Computed values

## PtNiGe2 (P21/m), -1.5% biaxial strain in the (001) plane
DFT-PBEsol results
longest center-to-vertex distance in the Pt coordination polyhedron: 2.988 Å
strain perpendicular to the (001) plane: 1.821 %

## Fe5Co4Pd (P4/mmm), -1% biaxial strain in the (001) plane
EAM (force field) results
remark: doubtful: it relaxed to a cell whose proportions differ from the given one's by over 8%
strain-induced change in total energy: 0.690 meV atom⁻¹
average in-plane stress (tensile positive): -0.885 GPa

## Fe5Ni (P-6m2, no. 187)
DFT-PBEsol results
D_calc: 9.363 g/cc
average distance from each atom to its closest neighbor: 2.379 Å
a: 2.433 Å
lattice constant c: 11.69 Å
Fe-site bond length averaged over the 12 nearest neighbours: 2.412 Å

## Al3PAsSb (Imm2, no. 44)
BLYP results
average volume per atom: 25.6 Å^3/atom

## marcasite-type FeP2 (Pnnm)
GW (G0W0 from PBE) results
calculated minimum vertical band gap: 0.938 eV

## SnWO5 (Pc)
DFT-PBE results
a: 3.804 Å
lattice parameter b: 3.851 Å
lattice constant c: 13.69 Å
D_calc: 6.409 g/cc
average distance from each atom to its closest neighbor: 1.899 Å
angle β between the conventional lattice vectors a and c: 98.70 °

## TiBr3, two-dimensional (2D) nanosheet
PET-OMat-S (machine-learned potential) results
remark: without LO-TO splitting
highest phonon wavenumber at q = 0 (without LO–TO splitting): 296 cm^-1

## KInP2S7 (C2, no. 5), (010) in-plane biaxial strain of +3%, no out-of-plane cell relaxation
DFT-PBEsol results
me*: 1.14 m₀

## pretulite (ScPO4), +1.5% [110] uniaxial strain, lateral dimensions fixed
DFT-HSE06 results
calculated band gap: 6.71 eV
expt.: unstrained ScPO4 (I41/amd): band gap 7.2 eV

## CoNi3Si4 (R3, no. 146), under biaxial strain of +3% in the (0001) plane
PET-OMAD-S (machine-learned potential) results
average volume per atom: 11.3 Å^3/atom

## L12 Cu3Au (Pm-3m, no. 221)
WC results
D(E) averaged from about 0.2 eV below to about 0.2 eV above EF: 0.294 states/eV per atom
mean Fermi velocity ⟨vF⟩: 8.434 10⁵ m/s

## fluorite-type CoSi2, (001) in-plane biaxial strain of +1.6%, no out-of-plane cell relaxation
GFN1-xTB (tight binding) results
frequency of the lowest Γ-point optical mode (negative values denote imaginary frequencies): 269.4 cm^-1

## ZrPtSi (Pnma, no. 62), +2.25% [100]/[001] shear strain
PET-OMat-S (machine-learned potential) results
strain-induced change in total energy: 2.567 meV atom⁻¹
τ_shear: 2.204 GPa

## Sr3ZrTi2O9 (P-3m1, no. 164)
DFT-PBEsol results
remark: doubtful
orientationally averaged effective hole mass (harmonic average): 1.166 m₀

## ZrMo2O8, two-dimensional (2D) nanosheet
HSE06@PBE results
ionization potential (IP): 9.99 eV

## MgTe (Fm-3m)
DFT-r2SCAN results
average volume per atom: 26.3 Å^3/atom
expt.: MgTe (P63mc): volume 32.42 Å³/atom (diffraction)

## Ba3ZrTi2O9 (Cmm2), +1.6% biaxial strain in the (100) plane, other dimensions held
DFT-r2SCAN results
remark: doubtful
orientationally averaged effective hole mass (harmonic average): 1.311 m₀

## Mg2TiGeO6 (R3, no. 146), under biaxial strain of +1.6% in the (0001) plane
DFT-PBE results
strain-induced change in total energy: 6.038 meV atom⁻¹
average in-plane stress (tensile positive): 6.081 GPa

## Li8S3O (Pm-3m, no. 221)
PET-OMAD-S (machine-learned potential) results
average volume per atom: 13.1 Å^3/atom

## Al2B3N5 (Cm, no. 8), under biaxial strain of -3% in the (001) plane
DFT-PBE results
strain-induced change in total energy: 29.01 meV atom⁻¹
average in-plane stress (tensile positive): -17.38 GPa

## NbMoSe4 (Cm)
GFN1-xTB (tight binding) results
average volume per atom: 18.3 Å^3/atom

## LiAg2Ga (Fm-3m, no. 225)
PET-MAD-S 1.6 (machine-learned potential) results
remark: without LO-TO splitting
highest phonon wavenumber at q = 0 (without LO–TO splitting): 340 cm^-1

## MgPbSSe (R3m, no. 160)
DFT (LDA) results
orientationally averaged effective hole mass (harmonic average): 0.265 m₀
VRH shear modulus G: 35.49 GPa
Young's modulus E in the Hill approximation: 90.37 GPa
elastic stiffness coefficient c11: 106.5 GPa
elastic stiffness coefficient c12: 40.55 GPa

## MgCdZn2O4 (P3m1)
PBE0@PBE results
calculated minimum vertical band gap: 2.679 eV

## Al2Ga4P3As3 (P1), -3% uniaxial strain along [010]
PET-MAD-S 1.6+D3(BJ) (machine-learned potential) results
strain-induced change in total energy: 7.016 meV atom⁻¹
uniaxial normal stress (compression negative): -3.518 GPa

## ferroelectric LiNbO3
DFT-PBEsol results
average volume per atom: 10.5 Å^3/atom
expt.: volume 10.55 Å³/atom (diffraction)

## NbWHf2O8 (Immm)
MACE-MPA-0 (machine-learned potential) results
average volume per atom: 12.8 Å^3/atom

## TiGe (P6_3/mmc, no. 194)
DFT-PBEsol results
average volume per atom: 20.9 Å^3/atom

## Y2Pt2SiTe (R3m, no. 160)
DFT-PBEsol results
a: 4.527 Å
lattice constant c: 22.48 Å
D_calc: 9.036 g/cc
average distance from each atom to its closest neighbor: 2.700 Å

## HfTiN (Cmmm, no. 65), uniaxial strain ∥ [001]: +3.6%
DFT-PBEsol results
average volume per atom: 13.8 Å^3/atom

## Ba2Ti2Co2As4O (I4/mmm), +2.4% biaxial strain in the (001) plane
DFT-PBE results
net magnetic moment μ: 0.14 μ_B/atom

## Sc5AlN6 (R32, no. 155)
PET-OMAD-S (machine-learned potential) results
VRH shear modulus G: 76.06 GPa
Young's modulus E in the Hill approximation: 198.1 GPa
ν_VRH: 0.302
longitudinal sound speed in the polycrystalline material: 8.529 km s⁻¹
S-wave velocity of the polycrystalline material: 4.543 km s⁻¹
Debye temperature ΘD from the average sound velocity: 649.2 K